Within PET-OMAD-S (machine-learned potential), fluorite-type In2Pt is found to have a volume of 21.6 Å3/atom. In the lab, In2Pt (Fm-3m) shows a volume of 21.48 Å³/atom (diffraction). Mo2Ti2N3 (space group C2/m, monoclinic) was studied in r²SCAN, where its volume equals 10.8 Å3/atom.